Within PBEsol, CoFe (Pm-3m, #221) is found to have a ν_H of 0.302, a polycrystalline longitudinal sound velocity of 6.331 km/s, a shear sound speed (polycrystalline) of 3.374 km/s and a Debye temperature from elastic wave velocities of 505.5 K.
Within r2SCAN+rVV10, NbFeSb (F-43m, #216) is found to have a ν_H of 0.286, a polycrystalline longitudinal sound velocity of 5.896 km/s, a shear sound speed (polycrystalline) of 3.228 km/s and a Debye temperature from elastic wave velocities of 415.0 K. Measurements on it find a Debye temperature of 375 K (polycrystal, calorimetric, C/T vs T² fit below 11 K).
Within PW91, rock-salt HfC (Fm-3m, #225) is found to have a ν_H of 0.198, a polycrystalline longitudinal sound velocity of 6.236 km/s, a shear sound speed (polycrystalline) of 3.826 km/s and a Debye temperature from elastic wave velocities of 540.5 K. As measured, it has a Poisson's ratio of 0.16 and a Debye temperature of 461 K (NaCl type, 298 K, diffraction, X-ray Debye-Waller factors).
Within PBE, elpasolite Cs2NaYF6 (Fm-3m) is found to have a ν_H of 0.274, a polycrystalline longitudinal sound velocity of 3.556 km/s, a shear sound speed (polycrystalline) of 1.984 km/s and a Debye temperature from elastic wave velocities of 244.8 K.
Within BLYP, rock-salt ScAs is found to have a ν_H of 0.231, a polycrystalline longitudinal sound velocity of 5.640 km/s, a shear sound speed (polycrystalline) of 3.335 km/s and a Debye temperature from elastic wave velocities of 395.1 K.
Within optB88-vdW, zinc-blende CdS (F-43m, #216) is found to have a ν_H of 0.373, a polycrystalline longitudinal sound velocity of 4.071 km/s, a shear sound speed (polycrystalline) of 1.829 km/s and a Debye temperature from elastic wave velocities of 206.9 K. Experiment gives CdS (hexagonal, P63mc) a Poisson's ratio of 0.38 (293 K, polycrystal average from single-crystal data). Experiment gives CdS (hexagonal, class 6mm, P63mc) a transverse speed of sound of 1800 m/s (piezoelectrically stiffened shear mode v4D). Experiment gives CdS (hexagonal, point group 6mm, P63mc) a longitudinal speed of sound of 4500 m/s (single crystal, extensional mode). Experiment gives CdS (wurtzite, P63mc) a Debye temperature of 215 K (calorimetric, low-temperature limit).
cubic PbHfO3 was studied in rSCAN, where its ν_H equals 0.276, its polycrystalline longitudinal sound velocity equals 5.522 km/s, its shear sound speed (polycrystalline) equals 3.070 km/s and its Debye temperature from elastic wave velocities equals 423.0 K.
Within PBEsol, zinc-blende SiGe (F-43m) (remark: doubtful) is found to have a ν_H of 0.220.
NiCo2Te4 (Fd-3m, #227) was studied in PBEsol, where its ν_H equals 0.321, its polycrystalline longitudinal sound velocity equals 4.429 km/s, its shear sound speed (polycrystalline) equals 2.276 km/s and its Debye temperature from elastic wave velocities equals 278.4 K.
Within PBEsol, B1 CsI is found to have a ν_H of 0.308, a polycrystalline longitudinal sound velocity of 2.033 km/s, a shear sound speed (polycrystalline) of 1.071 km/s and a Debye temperature from elastic wave velocities of 93.40 K. As measured, CsI (CsCl structure, Pm-3m) has a transverse speed of sound of 1.267 km/s (polycrystal, derived from elastic constants and density, VRH average). As measured, CsI (CsCl type, Pm-3m) has a longitudinal speed of sound of 2.225 km/s (286 K, Hill average from single-crystal constants, ultrasonic pulse). As measured, CsI (Pm-3m) has a Poisson's ratio of 0.255 (298 K, adiabatic, Hill average of single-crystal elastic constants, ultrasonic) and a Debye temperature of 101 K (calorimetric, approximate high-temperature limit).
cubic SrTiO3 (Pm-3m) was studied in PBE, where its ν_H equals 0.235, its polycrystalline longitudinal sound velocity equals 7.944 km/s, its shear sound speed (polycrystalline) equals 4.673 km/s and its Debye temperature from elastic wave velocities equals 669.1 K. As measured, SrTiO3 (Pm-3m) has a Poisson's ratio of 0.232 (bulk), a longitudinal speed of sound of 8.03 km/s (perovskite structure, polycrystal), a transverse speed of sound of 4.778 km/s (perovskite, 298 K, Hill average of single-crystal elastic constants, ultrasonic pulse) and a Debye temperature of 490 K.
zinc-blende CuCl (F-43m) was studied in PBEsol, where its ν_H equals 0.414, its polycrystalline longitudinal sound velocity equals 4.187 km/s, its shear sound speed (polycrystalline) equals 1.601 km/s and its Debye temperature from elastic wave velocities equals 204.2 K. Experimentally, it has a Poisson's ratio of 0.396 (zincblende, Hill average from single-crystal stiffnesses, ultrasonic pulse), a longitudinal speed of sound of 3.512 km/s (zincblende, Hill average from single-crystal stiffnesses, ultrasonic pulse), a transverse speed of sound of 1.456 km/s (zincblende, Hill average from single-crystal stiffnesses, ultrasonic pulse) and a Debye temperature of 240 K (sphalerite, 300 K).
Within r2SCAN, rock-salt BaTe (Fm-3m, #225) is found to have a ν_H of 0.253, a polycrystalline longitudinal sound velocity of 3.316 km/s, a shear sound speed (polycrystalline) of 1.908 km/s and a Debye temperature from elastic wave velocities of 178.3 K.
simple cubic Sn was studied in PBEsol, where its ν_H equals 0.369. Experiment gives Sn (beta (white tin), I41/amd) a Poisson's ratio of 0.33.
Within LDA, C15 LaAl2 is found to have a ν_H of 0.223, a polycrystalline longitudinal sound velocity of 5.268 km/s, a shear sound speed (polycrystalline) of 3.144 km/s and a Debye temperature from elastic wave velocities of 373.1 K. In experiments on it, the Debye temperature is 331 K (calorimetric).
CsGeI3 (R3m, #160) was studied in PBEsol (remark: doubtful), where its ν_H equals 0.248, its shear sound speed (polycrystalline) equals 1.459 km/s and its Debye temperature from elastic wave velocities equals 141.0 K.
Lu2Hf2O7 pyrochlore was studied in r2SCAN+rVV10, where its ν_H equals 0.270, its polycrystalline longitudinal sound velocity equals 5.788 km/s, its shear sound speed (polycrystalline) equals 3.251 km/s and its Debye temperature from elastic wave velocities equals 463.6 K.
Ca6BiSbN2 (Fm-3m, #225) was studied in LDA, where its ν_H equals 0.160, its polycrystalline longitudinal sound velocity equals 5.462 km/s, its shear sound speed (polycrystalline) equals 3.475 km/s and its Debye temperature from elastic wave velocities equals 406.6 K.
GeTiO3 (Pm-3m) was studied in WC, where its ν_H equals 0.305, its polycrystalline longitudinal sound velocity equals 8.006 km/s, its shear sound speed (polycrystalline) equals 4.241 km/s and its Debye temperature from elastic wave velocities equals 627.9 K.
Within r2SCAN, CsCl-type CsAu is found to have a ν_H of 0.260, a polycrystalline longitudinal sound velocity of 1.881 km/s, a shear sound speed (polycrystalline) of 1.072 km/s and a Debye temperature from elastic wave velocities of 104.4 K. Measurements on CsAu (Pm-3m) find a Debye temperature of 72 K (CsCl type, 4.2 K, from recoil-free fraction relative to metallic Au, at 1 bar, 197Au Mössbauer spectroscopy).
Ge was studied in GFN1-xTB (tight binding), where its ν_H equals 0.296, its Vickers hardness (empirical model) equals 4.948 GPa, its polycrystalline longitudinal sound velocity equals 4.782 km/s, its shear sound speed (polycrystalline) equals 2.574 km/s and its Debye temperature from elastic wave velocities equals 295.0 K. In the lab, it shows a Poisson's ratio of 0.273 (300 K), a Knoop hardness of 780 kgf/mm² (diamond, 300 K), a longitudinal speed of sound of 5400 m/s (low frequency), a transverse speed of sound of 3.26 km/s and a Debye temperature of 360 K (diamond, mean value).
B2 LuAu was studied in vdW-DF-cx, where its ν_H equals 0.331, its polycrystalline longitudinal sound velocity equals 3.555 km/s, its shear sound speed (polycrystalline) equals 1.788 km/s and its Debye temperature from elastic wave velocities equals 216.2 K.
HgTaO3 (Pm-3m, #221) was studied in PBE, where its ν_H equals 0.347, its polycrystalline longitudinal sound velocity equals 5.168 km/s, its shear sound speed (polycrystalline) equals 2.501 km/s and its Debye temperature from elastic wave velocities equals 354.0 K.
Within PBE+D3, Cs2PbF6 (Fm-3m, #225) is found to have a ν_H of 0.348, a polycrystalline longitudinal sound velocity of 2.220 km/s, a shear sound speed (polycrystalline) of 1.073 km/s and a Debye temperature from elastic wave velocities of 128.3 K.
TiSiO4 (F-43m, #216) (cell parameters taken from SnSiO4) was studied in r2SCAN, where its ν_H equals 0.327, its polycrystalline longitudinal sound velocity equals 8.640 km/s, its shear sound speed (polycrystalline) equals 4.381 km/s and its Debye temperature from elastic wave velocities equals 520.2 K.
Within PBE, spinel CdAl2O4 is found to have a ν_H of 0.327, a polycrystalline longitudinal sound velocity of 7.265 km/s, a shear sound speed (polycrystalline) of 3.685 km/s and a Debye temperature from elastic wave velocities of 555.0 K.
beta-NiH was studied in PBE, where its ν_H equals 0.344, its polycrystalline longitudinal sound velocity equals 6.138 km/s, its shear sound speed (polycrystalline) equals 2.994 km/s and its Debye temperature from elastic wave velocities equals 538.0 K. In experiments on it, the Debye temperature is 366 K.
Within PBEsol, rock-salt PbTe (Fm-3m, #225) is found to have a ν_H of 0.247, a polycrystalline longitudinal sound velocity of 3.127 km/s, a shear sound speed (polycrystalline) of 1.811 km/s and a Debye temperature from elastic wave velocities of 185.8 K. In the lab, it shows a Poisson's ratio of 0.26, a longitudinal speed of sound of 2910 m/s (300 K, ultrasonic pulse-echo), a transverse speed of sound of 1600 m/s (NaCl type) and a Debye temperature of 130 K (calorimetric, average over 20-260 K).
Within PBEsol, spinel MgRh2O4 is found to have a ν_H of 0.375, a polycrystalline longitudinal sound velocity of 6.315 km/s, a shear sound speed (polycrystalline) of 2.825 km/s and a Debye temperature from elastic wave velocities of 425.8 K.
Within PBE+D3, Cs2GeF6 (Fm-3m, #225) is found to have a ν_H of 0.351, a polycrystalline longitudinal sound velocity of 2.365 km/s, a shear sound speed (polycrystalline) of 1.133 km/s and a Debye temperature from elastic wave velocities of 138.7 K.
ScNiP (F-43m) was studied in r2SCAN, where its ν_H equals 0.266, its polycrystalline longitudinal sound velocity equals 7.021 km/s, its shear sound speed (polycrystalline) equals 3.965 km/s and its Debye temperature from elastic wave velocities equals 531.5 K.